DFT results

When Ag1 O42 Ti14 Zn13 in R3 is calculated with PBEsol+U, the maximum local spin moment is 0.385 μ_B.

When the (100) face of Ir1 O4 Rb4 in I4/m (4.1 Å slab) is calculated with LDA (remark: not the ground state), the maximum local spin moment is 1.441 μ_B.

We ran r²SCAN on the neutral point defect Ti_i in Lu2 O5 Ti1 in P21/m (simulation box of 32 atoms) and found that its maximum local spin moment is 0.386 μ_B.

When the (11-20) surface of Ta2MoCrN4 in P-6m2 (5.7 Å film) is calculated with HSE12s (remark: doubtful: the result may have an error that comes from the set-up or the analysis), the maximum local spin moment is 3.075 μ_B.

We ran r²SCAN on the neutral point defect V_Cd in Cd1 F6 Mg1 Rb2 in P4/mmm (simulation box of 40 atoms) and found that its maximum local spin moment is 0.240 μ_B.

We ran r²SCAN on As1 Gd1 O1 Zn1 in P4/nmm and found that its maximum local spin moment is 6.916 μ_B.

When the neutral point defect V_Sb (site 1 of 2) in weberite Sr2Sb2O7 (simulation box of 44 atoms) is calculated with r²SCAN (remark: doubtful: two programs disagree under PBEsol), the maximum local spin moment is 0.928 μ_B.

We ran CAM-B3LYP on the point defect Cl_Ge in cubic antiperovskite Ca3GeO (1 in every 8 substituted) and found that its maximum local spin moment is 0.055 μ_B.

When Cr1 Cu1 O2 (R-3m) is measured, the ordered moment is 2.8 μB (single crystal, for Cr, 5 K, neutron diffraction). When Cr1 Cu1 O2 in C2/m is calculated with r²SCAN, the maximum local spin moment is 2.808 μ_B.

We ran r²SCAN on a (111) film of Br6 Cs2 Mn1 (slab thickness of about 12 Å, surface indexed in the ordered cell) and found that its maximum local spin moment is 3.258 μ_B.

When Cr3CoTe4Br4 in P1 is calculated with HSE06, the maximum local spin moment is 3.383 μ_B.

When the point defect N_O (4-fold site) in In6 O12 W1 in R-3 (4.17% N doping) is calculated with PBE0@PBE (remark: doubtful: differences from other cells or methods may come from unequal k-meshes, smearings or other settings), the maximum local spin moment is 0.286 μ_B.

When Mo1 O4 Zr1 in I41/amd is calculated with PBEsol+SOC, the maximum local spin moment is 1.727 μ_B and the magnitude of the largest atomic orbital magnetic moment is 0.078 μ_B.

We ran LAK on B substituting for C (site 1 of 2) in NaLaC2O6 in Pmc21 (1 in 8) and found that its maximum local spin moment is 0.091 μ_B.

When the (0001) face of D019 Co3Pt in P63/mmc (8.2 Å slab) is calculated with r²SCAN, the maximum local spin moment is 2.097 μ_B.

We ran SCAN+rVV10 on K1 Na1 Nb1 O5 Sm1 in P4/nmm and found that its maximum local spin moment is 4.961 μ_B.